Simulation summary

Al2AsSb in P-4m2 by PBEsol → lattice parameter a 4.183 Å, cell parameter along the c axis 5.917 Å, mass per unit volume 4.020 g cm⁻³, average nearest-neighbor distance 2.531 Å
SnSi5C3Ge3 in P3m1 by PBE → lattice parameter a 3.591 Å, cell parameter along the c axis 18.08 Å, mass per unit volume 4.220 g cm⁻³, average nearest-neighbor distance 2.087 Å
GeSi2O6 in C222, at 6 GPa by PBEsol → lattice parameter a 5.098 Å, lattice constant b 8.796 Å, cell parameter along the c axis 5.668 Å, mass per unit volume 2.937 g cm⁻³, average nearest-neighbor distance 1.625 Å, distance from silicon to the closest atom in its first coordination shell 1.606 Å
TaSbO5 in Pm by PBE → lattice parameter a 3.895 Å, lattice constant b 3.863 Å, cell parameter along the c axis 6.817 Å, mass per unit volume 6.427 g cm⁻³, average nearest-neighbor distance 1.937 Å, β (conventional cell) 105.4 degrees
NaGaSeTe in P4mm by r2SCAN → lattice parameter a 3.456 Å, cell parameter along the c axis 8.244 Å, mass per unit volume 5.046 g cm⁻³, average nearest-neighbor distance 2.991 Å
CuPt-ordered GaAlAs2 in R3m by PBE → lattice parameter a 4.061 Å, cell parameter along the c axis 19.88 Å, mass per unit volume 4.325 g cm⁻³, average nearest-neighbor distance 2.484 Å
BaMnF6 in Cmme by PBE+U → lattice parameter a 8.218 Å, lattice constant b 10.80 Å, cell parameter along the c axis 5.357 Å
FeCoNi2B2 in Fmm2 by PBEsol → lattice parameter a 4.160 Å, lattice constant b 7.038 Å, cell parameter along the c axis 6.972 Å, mass per unit volume 8.258 g cm⁻³, average nearest-neighbor distance 2.105 Å
Cs3CuF5 in P4/mbm, under uniaxial strain of +3% in the [110] direction by r2SCAN → lattice parameter a 7.915 Å, cell parameter along the c axis 6.537 Å, mass per unit volume 4.521 g cm⁻³, average nearest-neighbor distance 2.372 Å, distance from cesium to the closest atom in its first coordination shell 2.873 Å, distance from Cs to its farthest first-shell neighbor 3.431 Å
Sn4S5Se3 in P3m1, -3% equibiaxial strain in (0001) by PBE+D3(BJ) → lattice parameter a 3.613 Å, cell parameter along the c axis 24.13 Å, mass per unit volume 5.306 g cm⁻³, average nearest-neighbor distance 2.601 Å, distance from tin to the closest atom in its first coordination shell 2.565 Å, distance from Sn to its farthest first-shell neighbor 2.669 Å
Mn2GaAl2Ge in P4mm, +0.8% equibiaxial strain in (001) by PBE → lattice parameter a 3.904 Å, cell parameter along the c axis 6.005 Å, mass per unit volume 5.556 g cm⁻³, average nearest-neighbor distance 2.566 Å, distance from gallium to the closest atom in its first coordination shell 2.565 Å, distance from Ga to its farthest first-shell neighbor 2.761 Å
K2BaMgP2O8 in P-3m1 by r2SCAN → lattice parameter a 5.425 Å, cell parameter along the c axis 7.220 Å, mass per unit volume 3.878 g cm⁻³, average nearest-neighbor distance 1.827 Å, distance from magnesium to the closest atom in its first coordination shell 2.109 Å, distance from Mg to its farthest first-shell neighbor 2.109 Å
Cs2NaLaCl6 in P4/mmm, at 6 GPa by r2SCAN → lattice parameter a 7.268 Å, cell parameter along the c axis 5.313 Å, mass per unit volume 3.788 g cm⁻³, average nearest-neighbor distance 2.771 Å, distance from cesium to the closest atom in its first coordination shell 3.634 Å, distance from Cs to its farthest first-shell neighbor 3.697 Å; vs experiment: Cs2NaLaCl6 (elpasolite, Fm-3m): density = 3.26 g/cm³ (single crystal, Ce-doped)
ScTaB2 in Pmn21, under uniaxial strain of -0.75% in the [010] direction by PBEsol → lattice parameter a 3.139 Å, lattice constant b 6.383 Å, cell parameter along the c axis 4.712 Å, mass per unit volume 8.707 g cm⁻³, average nearest-neighbor distance 2.139 Å, distance from tantalum to the closest atom in its first coordination shell 2.375 Å
ZrPtS4 in P2/m, +1.6% biaxial strain in the (100) plane by PBE+D3(BJ) → lattice parameter a 5.549 Å, lattice constant b 3.666 Å, cell parameter along the c axis 5.918 Å, mass per unit volume 5.725 g cm⁻³, average nearest-neighbor distance 2.455 Å, distance from zirconium to the closest atom in its first coordination shell 2.555 Å
In4TeSeS2, sheet by r2SCAN → lattice parameter a 4.038 Å, lattice constant b 6.970 Å, average nearest-neighbor distance 2.620 Å, height difference Δz between the highest and lowest atoms 5.426 Å
Si5C4Ge in Cm, +2.4% equibiaxial strain in (001) by PBEsol → lattice parameter a 11.05 Å, lattice constant b 3.233 Å, cell parameter along the c axis 8.025 Å, mass per unit volume 3.511 g cm⁻³, average nearest-neighbor distance 1.960 Å, distance from germanium to the closest atom in its first coordination shell 2.302 Å
silver subfluoride (Ag2F) by PBE → lattice parameter a 3.045 Å, cell parameter along the c axis 5.779 Å, mass per unit volume 8.400 g cm⁻³, average nearest-neighbor distance 2.502 Å; vs experiment: a = 2.977, c = 5.688 Å (diffraction), density = 8.57 g/cm³
Sc2GaAlN4 in P3m1, -0.8% equibiaxial strain in (0001) by PBEsol → lattice parameter a 3.290 Å, cell parameter along the c axis 21.21 Å, mass per unit volume 4.052 g cm⁻³, average nearest-neighbor distance 1.969 Å, distance from nitrogen to the closest atom in its first coordination shell 1.873 Å, distance from N to its farthest first-shell neighbor 2.131 Å
TiPt2Se6 in P-3m1, +2.4% equibiaxial strain in (0001) by PBE+D3(BJ) → lattice parameter a 3.775 Å, cell parameter along the c axis 15.26 Å, mass per unit volume 8.039 g cm⁻³, average nearest-neighbor distance 2.553 Å, distance from titanium to the closest atom in its first coordination shell 2.610 Å, distance from Ti to its farthest first-shell neighbor 2.610 Å
monostrontium ruthenate in Imma by PBEsol → lattice parameter a 5.483 Å, lattice constant b 7.775 Å, cell parameter along the c axis 5.585 Å, mass per unit volume 6.603 g cm⁻³, average nearest-neighbor distance 2.072 Å; vs experiment: SrRuO3 (orthorhombic perovskite, Pnma): density = 6518 kg/m³
Pb3ZnSe4 in R-3m by PBE → lattice parameter a 4.237 Å, cell parameter along the c axis 41.88 Å, mass per unit volume 7.673 g cm⁻³, average nearest-neighbor distance 2.969 Å
Hf4ZrW3C8 in Cm, -1.2% equibiaxial strain in (001) by PBEsol → lattice parameter a 20.58 Å, lattice constant b 3.147 Å, cell parameter along the c axis 5.586 Å, mass per unit volume 13.39 g cm⁻³, average nearest-neighbor distance 2.198 Å, distance from tungsten to the closest atom in its first coordination shell 2.123 Å
ScBP2 in Amm2, at a pressure of 4 GPa by PBEsol → lattice parameter a 16.84 Å, lattice constant b 5.295 Å, cell parameter along the c axis 5.283 Å, mass per unit volume 3.320 g cm⁻³, average nearest-neighbor distance 2.027 Å, distance from boron to the closest atom in its first coordination shell 1.826 Å